formula & symmetry & system & method & remark & calculated bandgap [eV] & experiment \\
\hline
Y5N & R-3m & (11-20) surface, 3.5 Å film & HSE & - & 0.00 & - \\
Ba-Ca compound BaCa & P4/nmm & (001) surface, film thickness 9.0 Å & HSE & - & 0.00 & - \\
La3Au2As4 & - & (010) film, about 8 Å thick (on the ordered crystal's own axes), with P for the outermost As & HSE12+SOC & - & 0.00 & - \\
NbPtGe & P-6m2 & (11-20) surface, 6.5 Å film & GGA-PBEsol & - & 0.00 & bulk NbPtGe (Pnma): band gap 0 eV (metallic, no gap) \\
NaCuC$_{2}$ (sodium copper carbide) & P4/mmm & (110) surface, film thickness 13.1 Å & HISS & - & 2.76 & - \\
CaHgO$_{2}$ (calcium mercury oxide) & P6$_{3}$/mmc & - & HISS & - & 4.30 & - \\
SrCo$_{2}$N$_{2}$ (strontium cobalt nitride) & I4/mcm & - & HSE & - & 0.00 & - \\
Ta-Nb-Ni compound TaNbNi & Fddd & (010) surface, film thickness 4.2 Å & HSE & - & 0.00 & - \\
Mn-Zn compound Mn$_{2}$Zn$_{5}$ & C2/c & (110) surface, film thickness 8.6 Å & r2SCAN+rVV10 & not the ground state & 0.00 & - \\
RbBr2Cl & Cm & - & LDA & - & 2.01 & - \\
Ba-Pt-Ga compound BaPtGa & P4/nmm & (100) surface, film thickness 4.6 Å & GGA-PBEsol & - & 0.00 & - \\
PtTa$_{2}$Se$_{6}$ (platinum tantalum selenide) & C2/m & sheet, 2 monolayers & HISS & - & 0.00 & - \\